First-principles data

crystal	symmetry	theory	result	lab value
ordered Hg0.2Cd0.8Te	R3m, #160	HSE06+D3	calculated direct band gap 1.13 eV; ρ_calc 6.38 g/cm3; signed distance to the hull of all other phases (positive above) 2 meV/atom	Hg0.2Cd0.8Te (alloy, F-43m): band gap = 1.05 eV (300 K, optical transmission)
Sr5VSb4	C2, #5	r²SCAN	calculated direct band gap 0.39 eV	-
(ClF6)(BF4)	P4/n, #85	HSE	calculated direct band gap 2.38 eV	-
ZnMn3Te4	P-3m1	HSE	calculated direct band gap 1.26 eV	-